Simulation summary

Measurements on LaPt2Si2 (P4/nmm) find a band gap of 0 eV (a metal, no gap).
Q: What does DFT (r2SCAN) give for LaPt2Si2 in I4/mmm?
A: The calculated band-gap energy is 0.00 eV.

Q: What does DFT (r2SCAN) give for V5GaC2 in Amm2?
A: The calculated band-gap energy is 0.00 eV.

Task: estimate the hybrid DFT (HSE06) result for BaLaZnRuO6 in P1.
Answer: calculated band-gap energy 2.65 eV

Experiment gives CoAl2O4 (Fd-3m) a band gap of 3.9 eV (powder, nanostructure, diffuse reflectance).
Task: estimate the hybrid DFT (HSE06) result for CoAl2O4 spinel.
Answer: calculated band-gap energy 5.09 eV

Task: estimate the hybrid DFT (HSE06) result for RbSnS3 in P-1.
Answer: calculated band-gap energy 2.51 eV

Task: estimate the evGW0 result for Mg2ZnAs2 in P3m1.
Answer: calculated band-gap energy 1.47 eV

In the lab, Nb6C5 (phase not stated) shows a band gap of 0 eV (a metal, no gap).
Q: What does DFT (r2SCAN) give for monoclinic Nb6C5?
A: The calculated band-gap energy is 0.00 eV.

Task: estimate the DFT (r2SCAN) result for HfSi2O6 in C2/c.
Answer: calculated band-gap energy 6.16 eV

Q: What does hybrid DFT (HSE06) give for ZrPdSn in F-43m?
A: The calculated band-gap energy is 0.67 eV.

Task: estimate the DFT (r2SCAN) result for Ba2AgO3 in Immm.
Answer: calculated band-gap energy 0.20 eV

Q: What does hybrid DFT (HSE06) give for AgV2O6 in P-1?
A: The calculated band-gap energy is 1.92 eV.

Task: estimate the hybrid DFT (HSE06) result for La4Si2O7Se3 in I41/amd.
Answer: calculated band-gap energy 3.35 eV

Q: What does r²SCAN+U give for Cr6O11 in P-1?
A: The calculated band-gap energy is 0.00 eV.

Task: estimate the hybrid DFT (HSE06) result for ordered HgSe0.75S0.25 in Pmn21.
Answer: calculated band-gap energy 0.00 eV

Q: What does GW (G₀W₀@HSE06) give for Rb2NaTaSe4 in Fddd?
A: The calculated band-gap energy is 3.86 eV.

Task: estimate the hybrid DFT (HSE06) result for Ca2Ga2O5 in Ima2.
Answer: calculated band-gap energy 4.02 eV

Q: What does r²SCAN+U give for FeSiO3 in C2/c?
A: The calculated band-gap energy is 2.60 eV.

Task: estimate the hybrid DFT (HSE06) result for Y3CuSiS7 in P63.
Answer: calculated band-gap energy 2.76 eV

Task: estimate the hybrid DFT (HSE06) result for AgCu2SbTe4 in I-42m.
Answer: calculated band-gap energy 0.00 eV

Q: What does hybrid DFT (HSE06) give for ZnAlSbTe in Pmm2?
A: The calculated band-gap energy is 1.34 eV.

Measurements on RuSbTe (P21/c) find a band gap of 0.5 eV.
Task: estimate the evGW0 result for arsenopyrite-type RuSbTe in P21/c.
Answer: calculated band-gap energy 0.95 eV

Q: What does r²SCANh give for Ca3FeO6 in R-3?
A: The calculated band-gap energy is 0.00 eV.

Task: estimate the HSE06+D3 result for AsCl3 in P212121.
Answer: calculated band-gap energy 4.97 eV

Task: estimate the r²SCAN+rVV10 result for CaAgSb in Pnma.
Answer: calculated band-gap energy 0.13 eV

Task: estimate the hybrid DFT (HSE06) result for SrBr2·H2O in Pnma.
Answer: calculated band-gap energy 5.62 eV

Task: estimate the hybrid DFT (HSE06) result for Rb2AsCl5 in P21/c.
Answer: calculated band-gap energy 4.38 eV

Task: estimate the hybrid DFT (HSE06) result for chalcopyrite BeSnP2.
Answer: calculated band-gap energy 1.62 eV

Q: What does DFT (r2SCAN) give for YZr3N4 in Cmmm?
A: The calculated band-gap energy is 0.00 eV.

Q: What does r²SCAN+U give for ZrV2O6 in Cm?
A: The calculated band-gap energy is 1.19 eV.

Q: What does hybrid DFT (HSE06) give for Te4O9 in R-3?
A: The calculated band-gap energy is 3.57 eV.

Q: What does hybrid DFT (HSE06) give for K3CrO4 in Fmm2?
A: The calculated band-gap energy is 2.47 eV.

Task: estimate the DFT (r2SCAN) result for Ti3TeS5 in P3m1.
Answer: calculated band-gap energy 0.00 eV